First-principles data

At the PBE+D3(BJ) level, the (110) face of chalcopyrite CGSe (I-42d, tetragonal) (7.9-Å-thick slab) shows an electron affinity of 4.00 eV. In the lab, CuGaSe2 (I-42d) shows an electron affinity of 4 eV.
According to SevenNet-l3i5 (machine-learned potential), the (001) face of beta-TaNO (P21/c, monoclinic) (10.3-Å-thick slab) has a surface energy of 1.52 J/m².
At the GGA-PBEsol level, the (100) surface of ThBiSe (P4/nmm) (10.8 Å film) shows a density of states within about 0.2 eV of the Fermi level of 0.538 states/eV per atom.
At the LDA level, a Ge-for-N substitution (Ge(N)) in nitratine (nitrate of soda) (R-3c, rhombohedral) (x_Ge = 12.5%) shows a net spin moment of the cell of 0.948 μB and a largest spin moment on one atom of 0.164 μB.
According to PBEsol+SOC, GaP (gallium monophosphide) (R-3m, rhombohedral) has a calculated band gap of 0.68 eV. Experimentally, GaP (F-43m) has a band gap of 2.25 eV (p-type).
According to r²SCAN, the (010) face of NbVO5 (Cm, monoclinic) (9.3-Å-thick slab) has a calculated band gap of 1.95 eV.
According to r²SCAN+rVV10, a neutral O vacancy (4-fold site) in Sr2GaSbO6 (I4/m) (40-atom cell) has a calculated widest gap near the Fermi level of 1.971 eV and a calculated gap between filled and empty levels of 1.971 eV. In experiments on undoped Sr2GaSbO6 (I4/m), the band gap is 3.52 eV (powder, 295 K, diffuse reflectance).
According to SevenNet-0 (machine-learned potential), the neutral O self-interstitial (O(i)) in MgCd2Zn3O6 (Cm, monoclinic) (pure-element reservoirs, 36-atom supercell) has a formation energy of 0.94 eV.
At the PBE+D3(BJ) level, TaS2 (tantalum disulphide) (R-3m, rhombohedral) shows a formation energy of -1.16 eV per atom. As measured, TaS2 (phase not stated) has a formation enthalpy of -84.6 kcal/mol (298 K).
According to rSCAN, YScAl2O6 (R3, rhombohedral) (remark: doubtful: it includes the strain energy of another functional's geometry) has a formation energy of -3.52 eV per atom.
At the GGA-PBEsol level, Hg substituting for Ga in a sheet of GaAlO3 (1 in 7) (remark: doubtful) shows a work function of 8.26 eV.
At the LDA level, the (100) face of Au3CuSn4 (C2/m, monoclinic) (16.1-Å-thick slab) shows a calculated band gap of 0.00 eV.
At the EAM (force field) level, Ti2Mo5 (C2/m) shows a bulk modulus of 201 GPa.
According to r²SCAN, a C-for-N substitution (C(N)) (site 4 of 8) in ordered In0.375Ga0.5Al0.125N (Pm, monoclinic) (x_C = 12.5%) (remark: doubtful) has a net spin moment of the cell of 0.268 μB and a largest spin moment on one atom of 0.095 μB.
According to rev-vdW-DF2, a Bi-for-Te substitution (Bi(Te)) (site 6 of 8) in ordered W0.75Mo0.25Te2 (Pm, monoclinic) (x_Bi = 12.5%) has a density of states within about 0.4 eV of the Fermi level of 0.413 states/eV per atom.
At the GGA-PBE level, ordered Sc0.8In0.2N (I4/mmm, tetragonal) shows an elastic constant C33 of 327.4 GPa and an elastic constant C44 of 143.2 GPa.
According to PBE+D4, the (11-20) face of ordered In0.5Ga0.5N (P3m1, trigonal) (8.4-Å-thick slab) has an ionization potential of 5.42 eV.
At the GGA-PBEsol level, K5Sr2As3 (I4/mmm) (remark: without LO-TO splitting) shows a highest zone-center phonon frequency of 156 cm⁻¹.
At the GGA-PBE level, a Ga-for-Sn substitution (Ga(Sn)) (next to 6 S) in ordered SnS1.75Se0.25 (R3m, rhombohedral) (1 out of 8) (remark: doubtful) shows a net spin moment of the cell of 0.396 μB and a largest spin moment on one atom of 0.040 μB.
According to GGA-PBEsol, the (0001) face of ilmenite-type lithium metaniobate (18.9-Å-thick slab) has a surface energy of 0.28 J/m².
According to PBE+D2, Nb3Mo3Al2C4 (P-3m1) has a density of states within about 0.4 eV of the Fermi level of 0.493 states/eV per atom.
According to MACE-MPA-0 (machine-learned potential), ordered Sn0.5Si0.5O2 (Cmmm, orthorhombic) has a shear modulus (Hill average) of 129.7 GPa and a Young's modulus (Hill average) of 326.8 GPa.
According to PET-OMat-S (machine-learned potential), the (11-20) face of VSe (vanadium(II) selenide) (P63/mmc, hexagonal) (3.6-Å-thick slab) (remark: not the ground state) has a surface energy of 0.35 J/m².
At the GGA-PBE level, ordered K0.5Li0.5NbO3 (R3, rhombohedral) shows a formation energy of -2.54 eV per atom.